First-principles data

At the r2SCAN+rVV10 level, Ta7Co4B7Te2 in Cm (remark: the magnetic order is undecided) shows a magnetic moment per atom of 0.00 μB per atom.
According to r²SCAN, tetragonal KZn2P2 in I4/mmm has a magnetic moment per atom of 0.00 μB per atom.
According to HSE06, orthorhombic TlLaZrS6 in Pmmm has a calculated min. direct gap of 1.29 eV.
At the r²SCAN level, tetragonal Tm2In in I4/mcm (remark: 4f moments left out) shows a magnetic moment per atom of 0.32 μB per atom.
According to PBE, tetragonal Rb2CaH4 in I4/mmm has a ΔE_f of -0.32 eV/atom.
At the r²SCAN level, tetragonal Y2Ti2O5S2 in I4/mmm shows a ΔE_f of -3.20 eV/atom.
At the r2SCAN+rVV10 level, orthorhombic KPdI3 in Cmmm shows a ΔE_f of -0.70 eV/atom.
According to PBE, Ru2VGa in Fm-3m has a ΔE_f of -0.45 eV/atom.
According to r²SCAN, tetragonal K3CuO2 in P42/mnm has a magnetic moment per atom of 0.00 μB per atom.
At the r²SCAN level, monoclinic Rb2Co3As2O9 in C2 shows a magnetic moment per atom of 0.00 μB per atom.
At the r²SCAN level, orthorhombic Na2Ta3Se9 in Imm2 shows a density of 5.89 g/cm3, an atomization energy per atom of 4.38 eV/atom and a DOS at E_F of 0.17 per eV per atom.
According to r²SCAN, tetragonal CsCu4Se3 in P4/mmm has a ΔE_f of -0.46 eV/atom.
At the HSE06 level, monoclinic Ra2BiTaO6 in Cm shows a ΔE_f of -2.48 eV/atom.
According to r2SCAN+rVV10, Cs2Ca2BrCl5 in P4/m has a density of 3.16 g/cm3, an E_compound − E_competing phases of 6 meV atom⁻¹ and an atomization energy per atom of 4.00 eV/atom.
According to Boltzmann equation in PET-MAD, on a structure that the potential relaxed and DFT didn't, tetragonal RbSc2Cl2F5 in I4/mmm (temperature: 200) has a Λ_50 at 200 K (phonon BTE, MLIP) of 7.4 nm.
At the HSE06 level, K2AgIrCl6 in P-3m1 shows a calculated min. direct gap of 3.38 eV.
According to r2SCAN+U, CsFeO2 in Pnma has a maximum magnetic moment on an individual atom of 3.66 μB, a volume magnetization μ_0M of 0.00 T and an energy advantage of parallel spin alignment over the best alternative arrangement of -362.2 meV per magnetic atom. When CsFeO2 (Pbca) is measured, the ordered moment is 3.9 μB (for Fe, neutron powder diffraction).
At the r²SCAN level, tetragonal KAuO2 in I41/a shows a ΔE_f of -0.83 eV/atom.
At the r2SCAN+U level, CuCrF6 in R-3 shows a maximum magnetic moment on an individual atom of 2.18 μB, a volume magnetization μ_0M of 0.13 T and an energy advantage of parallel spin alignment over the best alternative arrangement of -136 meV per magnetic atom.
According to r2SCAN+D4, rhombohedral AgBiS2 in R-3m has a magnetic moment per atom of 0.00 μB per atom.
According to r²SCAN, tetragonal CoPt2Zn in P4/mmm has a ΔE_f of -0.35 eV/atom.
According to PBE, rhombohedral YScO3 in R-3 has a magnetic moment per atom of 0.00 μB per atom.
At the r²SCAN level, tetragonal BaZn2Sb2 in I4/mmm shows a magnetic moment per atom of 0.00 μB per atom.
At the r2SCAN+rVV10 level, triclinic InI2Br in P1 shows a ΔE_f of -0.74 eV/atom.